LDA predicts that scandium nitride (space group P-6m2) has a calculated energy band gap of 0.0 eV. In the lab, ScN (rock salt, Fm-3m) shows a band gap of 1.2 eV (ARPES).

PBE+D3 predicts that ordered AlP<sub>0.75</sub>As<sub>0.25</sub> (space group Cm) has a directional harmonic mean hole mass ⟨1/m<sub>h</sub>*⟩⁻¹ of 0.323 m_0.

PBE predicts that rutile-type chromium dioxide (-1.6% equibiaxial strain in (110)) has a density of states within about 0.2 eV of the Fermi energy of 0.222 states/eV per atom, a spin polarization near the Fermi level of 100 % and a highest spin moment of any atom of 2.240 μ_B.

PBE gives Y<sub>2</sub>GeHfO<sub>7</sub> (space group Cm) an atomic volume of 15 A^3/atom.

AM05 predicts that AlGe2TaO6 (space group Fm-3m) has an electron effective mass of 0.28 m_0.

PBE predicts that ScLiAg<sub>2</sub>F<sub>6</sub> (space group Fm-3m) (under 6 GPa pressure) has an electron effective mass of 0.47 m_0.

PBEsol+U gives a 2D sheet of GaCrS<sub>2</sub>Br<sub>2</sub> (remark: doubtful) an ionization energy of 6.3 eV.

PBE predicts that Zn<sub>4</sub>CdS<sub>4</sub>Te (space group R3m) (-1% equibiaxial strain in (0001)) has a (0001) out-of-plane strain of 0.626 %.

PBEsol predicts that Ga<sub>2</sub>MnLa (space group P4/mmm) (-1.2% equibiaxial strain in (001)) has a (001) out-of-plane strain of 1.186 %.

SevenNet-0 (machine-learned potential) predicts that ordered Ge<sub>0.1</sub>Si<sub>0.9</sub> (space group I-4) (remark: without LO-TO splitting) has a highest optical phonon frequency at Γ of 405 cm⁻¹.

PBEsol gives a sheet of MnBi2S4 a lowest zone-center optical phonon frequency (negative if imaginary) of 31.77 cm⁻¹.

SevenNet-0 (machine-learned potential) predicts that YLuO3 (space group P3m1) (remark: without LO-TO splitting) has a highest optical phonon frequency at Γ of 510 cm⁻¹.

rVV10 predicts that MoW<sub>2</sub>O<sub>6</sub> (space group P3m1) has a lowest zone-center optical phonon frequency (negative if imaginary) of 21.44 cm⁻¹.

PBEsol gives Gd2SeS (space group R-3m) a calculated energy band gap of 0.0 eV.

GFN1-xTB (tight binding) predicts that WSSe (space group Cm) (-1.5% [010] uniaxial strain) has an atomic volume of 18 A^3/atom.

PBEsol gives anatase titanium dioxide (under 2 GPa pressure) a lowest zone-center optical phonon frequency (negative if imaginary) of 145.6 cm⁻¹, a direction-averaged optical dielectric constant of 6.710, a polarization-averaged long-wavelength refractive index of 2.590 and a signed birefringence (n<sub>ε</sub> − n<sub>ω</sub>) of -0.119. In experiments on TiO2 (anatase, I41/amd) at ambient pressure, the electronic permittivity is 6.25 (at 600 nm), the refractive index is 2.55 (powder) and the size of the birefringence is 0.073 (at 589 nm).

PET-MAD-S 1.6 (machine-learned potential) predicts that HfMoCo2Si2 (space group Pmc21) (-0.75% biaxial strain in the (001) plane) has a strain-induced change in total energy of 1.698 meV atom⁻¹ and a mean in-plane normal stress in the tension-positive convention of -2.763 GPa.

SevenNet-l3i5 (machine-learned potential) predicts that Cr<sub>5</sub>P<sub>4</sub>I<sub>4</sub> (space group P3m1) (+3% equibiaxial strain in (0001)) has an atomic volume of 25 A^3/atom.

PBEsol gives ordered Sn<sub>0.5</sub>Ge<sub>0.5</sub>S<sub>2</sub> (space group I-4) a unit cell dimension a of 5.691 Å, a lattice parameter c of 9.420 Å, a crystallographic density D<sub>x</sub> of 3.478 g/cm^3 and a mean NN distance of 2.262 Å.

r²SCAN predicts that InGaO3 (space group R3c) (-1.6% biaxial strain in the (11-20) plane) has an atomic volume of 11 A^3/atom. In experiments on unstrained InGaO3 (P63/mmc), the volume is 11.42 Å³/atom (diffraction).

PET-OMat-S (machine-learned potential) predicts that ZrSiC<sub>2</sub> (space group P3m1) has an atomic volume of 14 A^3/atom.

LAK predicts that cubic tungsten trioxide has a lowest zone-center optical phonon frequency (negative if imaginary) of -291.4 cm⁻¹.

r2SCAN+rVV10 gives cesium lithium chromate (space group F-43m) (remark: without LO-TO splitting) a highest optical phonon frequency at Γ of 966 cm⁻¹.

PBE gives ScF3 (space group Pm-3m) a Hill-averaged Poisson ratio of 0.300, a v<sub>L</sub> (polycrystal) of 7.672 km s⁻¹, a transverse wave speed c<sub>T</sub> in a polycrystalline solid of 4.103 km s⁻¹ and a Θ<sub>D</sub> (elastic) of 533.6 K.